First-principles data

Task: estimate the DFT (PBE) result for tetragonal Pt5HgP (space group No. 123) (+2.4% biaxial strain parallel to (001)).
Answer: volume 16.7 Å³ per atom

Q: What does CHGNet 0.3.0 (machine-learned potential) give for hexagonal SbIn2Bi3 (space group No. 187) (-1.5% biaxial strain parallel to (10-10))?
A: The volume is 33.8 Å³ per atom.

Q: What does optB88-vdW give for monoclinic TaW2ReS8 (space group No. 10)?
A: The volume is 18.6 Å³ per atom.

Task: estimate the PET-OMat-S (machine-learned potential) result for monoclinic ordered Cd0.5Zn0.5S (space group No. 6) (-0.75% biaxial strain parallel to (001)).
Answer: volume 22.9 Å³ per atom

As measured, GaP (F-43m) has a volume of 20.24 Å³/atom (diffraction).
Q: What does DFT (PBEsol) give for zinc-blende GaP (space group F-43m)?
A: The volume is 20.6 Å³ per atom.

When LiHO (P4/nmm) is measured, the volume is 9.08 Å³/atom (diffraction).
Task: estimate the PBE+D3(BJ) result for LiHO (space group Pmc21).
Answer: volume 7.7 Å³ per atom

Q: What does DFT (PBEsol) give for orthorhombic ZnGaAlO4 (space group No. 74) (+4.5% biaxial strain parallel to (100))?
A: The volume is 10.6 Å³ per atom.

Task: estimate the r2SCAN meta-GGA result for monoclinic ordered Ge1.5Si1.5N4 (space group No. 6) (-0.75% biaxial strain parallel to (001)).
Answer: volume 11.2 Å³ per atom